normal spinel Mg<sub>2</sub>SnO<sub>4</sub>; DFT (PBE); K<sub>0</sub> 140 GPa
WO<sub>3</sub> (Pm-3m, No. 221), (111) in-plane biaxial strain of -0.8%; PET-OMAD-S (machine-learned potential); volume 13.7 Å^3/atom [lab value: unstrained WO3 (P21/c): volume = 13.24 Å³/atom (diffraction)]
CuSn<sub>3</sub>O<sub>4</sub> (P4mm, No. 99), (001) in-plane biaxial strain of +2%; rev-vdW-DF2; relative change in the (001) interplanar spacing -2.348 %
In<sub>2</sub>NBr (P-6m2, No. 187); DFT-LDA; volume 24.7 Å^3/atom